First-principles data

Within HSE06@PBE, a sheet of Bi2S3 (two layers, parallel, S over Bi) is found to have an ionization energy of 6.45 eV.

Pt3PdGe4 (space group Pm) was studied in PET-OMat-S (machine-learned potential), where its volume equals 16.8 Å³ per atom.

Within hybrid DFT (HSE06), a 2D sheet of MoTe2 (two monolayers in the same orientation, tellurium above tellurium) is found to have a calculated smallest direct gap of 1.622 eV.

orthorhombic GaInP2 (space group Pmc2_1, #26) (1/1 superlattice) was studied in DFT-PBEsol, where its electron effective mass equals 0.06 electron masses. In the lab, GaInP2 (alloy, F-43m) shows an electron mass of 0.092 m_e (film, optically detected cyclotron resonance).

HfTiN (space group Cmmm) (1 + 1 superlattice) was studied in DFT-PBEsol, where its density of states within about 0.4 eV of the Fermi level equals 0.492 states/eV per atom.

orthorhombic VTa (space group Cmme, #67) (2/2 superlattice) was studied in DFT-PBE, where its mean distance from Ta to its 8 nearest neighbours equals 2.811 Å.

A 2D sheet of VS2 was studied in PBE+D3(BJ), where its work function equals 5.89 eV.

Within DFT (LDA), a sheet of FeBr2 (two layers, turned 180°, Br over a deeper Br) is found to have a work function of 5.38 eV.